DFT results

1. orthorhombic CsPbBr3: DFT-PBE volume 41.9 Å³/atom; vs experimental value: volume 39.66 Å³/atom (293 K, diffraction)
2. rhombohedral AgAsSe2 (No. 166): OFR2 formation energy -0.09 eV/atom; vs experimental value: AgAsSe2 (phase not stated): formation enthalpy -54.4 kJ/mol (298 K, EMF)
3. C15 YFe2 (No. 227): vdW-DF-cx spin moment of Y 0.28 μB, spin moment of Fe 1.75 μB; vs experimental value: ordered moment 1.77 μB (MgCu2 type, for Fe)
4. orthorhombic Ag2GeS3 (No. 36): revPBE lattice constant a 12.140 Å, lattice constant b 7.139 Å, lattice constant c 6.601 Å; vs experimental value: a = 11.788, b = 7.075, c = 6.343 Å (300 K, synchrotron powder XRD, on the paper's own axes)
5. zinc-blende InSb (F-43m): r2SCAN+D4 TO phonon at Γ 176 cm⁻¹; vs experimental value: zone-centre TO phonon 185 cm⁻¹ (zincblende, k = 0)
6. spinel MnFe2O4: vdW-DF2 formation energy -1.65 eV/atom; vs experimental value: formation enthalpy -292.8 kcal/mol (spinel, 298 K, galvanic cell EMF)
7. spinel CoCr2O4 (Fd-3m): r2SCANh calculated band gap 3.15 eV; vs experimental value: band gap 2.5 eV (single crystal, 10 K, optical conductivity onset from reflectivity)
8. CeIn3 (Pm-3m): DFT-r2SCAN (remark: in its own antiferromagnetic order) net magnetic moment 0.00 μB/atom
9. monoclinic CrF2 (No. 14): OFR2 calculated least direct gap 1.55 eV
10. rhombohedral Sm: DFT-PBEsol lattice constant a 3.581 Å, lattice constant c 25.798 Å; vs experimental value: a = 3.629, c = 26.207 Å (rhombohedral, ABABCBCAC stacking, 298 K, hexagonal axes)
11. cubic Ag2MoO4 (No. 227): RPBE lattice constant a 9.638 Å; vs experimental value: a = 9.28 Å (H1_1 (spinel type), diffraction)
12. monoclinic KYbSiS4 (No. 4): BEEF-vdW lattice constant a 6.538 Å, lattice constant b 6.688 Å, lattice constant c 8.673 Å, cell angle β 107.41 degrees; vs experimental value: a = 6.316, b = 6.557, c = 8.571 Å (single crystal, 298 K, single-crystal X-ray diffraction, on the paper's own axes)